Computed values

In the lab, SrP (P-62m) shows a volume of 28.14 Å³/atom (diffraction). We ran GGA-PBE on hexagonal SrP (P-62m) and found that its cell volume per atom is 29 Å³ per atom.
We ran GGA-PBE on tetragonal CuInBr4 (I-4) and found that its cell volume per atom is 37 Å³ per atom.
We ran r²SCAN+U+rVV10 on tetragonal Ac2NiO4 (I4/mmm) and found that its cell volume per atom is 14 Å³ per atom.
When orthorhombic Ca2MgSb2 (Cmc2_1) (non-spin-polarized) is calculated with r²SCAN, the cell volume per atom is 30 Å³ per atom.
Measurements on CdGa2S4 (I-4) find a volume of 22.37 Å³/atom (diffraction). When defect chalcopyrite CdGa2S4 (I-4) is calculated with r²SCAN, the cell volume per atom is 23 Å³ per atom.
When tetragonal BaAgO2 (P4/mmm) is calculated with GGA-PBEsol, the cell volume per atom is 16 Å³ per atom.
We ran HSE on orthorhombic BeMnO2 (Pna2_1) and found that its cell volume per atom is 9 Å³ per atom.
When monoclinic KB2PO6 (P2_1) is calculated with r²SCAN, the cell volume per atom is 11 Å³ per atom.
We ran r²SCAN on monoclinic SrReOF4 (C2/c) and found that its cell volume per atom is 16 Å³ per atom.
We ran r²SCAN+rVV10 on trigonal Li2TcBr6 (P-31m) and found that its cell volume per atom is 24 Å³ per atom.
When tetragonal SrCaFe2O5 (P4/mmm) is calculated with r²SCAN, the cell volume per atom is 12 Å³ per atom.
When rhombohedral PbPdF6 (R-3) is calculated with HSE, the cell volume per atom is 16 Å³ per atom.
When Mg2TaVO6 (R3) is calculated with GGA-PBE, the cell volume per atom is 11 Å³ per atom.
We ran GGA-PBE on NaLu3O4Cl2 (Cmcm) and found that its cell volume per atom is 19 Å³ per atom.
We ran GGA-PBE on YMg3NiSi (Cmcm) and found that its cell volume per atom is 20 Å³ per atom.
In the lab, K2AgVS4 (Fddd) shows a volume of 26.18 Å³/atom (diffraction). When orthorhombic K2AgVS4 (Fddd) (non-spin-polarized) is calculated with r²SCAN+rVV10, the cell volume per atom is 25 Å³ per atom.
Experiment gives Ba2MgReO6 (Fm-3m) a volume of 13.21 Å³/atom (diffraction). When double perovskite Ba2MgReO6 is calculated with r²SCAN, the cell volume per atom is 13 Å³ per atom.
When KSnI3 (Pnma) is calculated with r²SCAN, the cell volume per atom is 42 Å³ per atom.
When tetragonal Li3NbSiN4 (I-4) is calculated with r²SCAN, the cell volume per atom is 11 Å³ per atom.
We ran GGA-PBE on orthorhombic Sr2MnPdSi (Cmcm) and found that its cell volume per atom is 25 Å³ per atom.
We ran r²SCAN on orthorhombic RhO(OH) (Pmn2_1) and found that its cell volume per atom is 8 Å³ per atom.
When orthorhombic La12Ru2Cu2Ag3 (Immm) is calculated with r²SCAN, the cell volume per atom is 30 Å³ per atom.
We ran r²SCAN on monoclinic GdZrF7 (P2_1) and found that its cell volume per atom is 16 Å³ per atom.
We ran r²SCAN+U on trigonal BiFeTeO6 (P-31c) and found that its cell volume per atom is 13 Å³ per atom.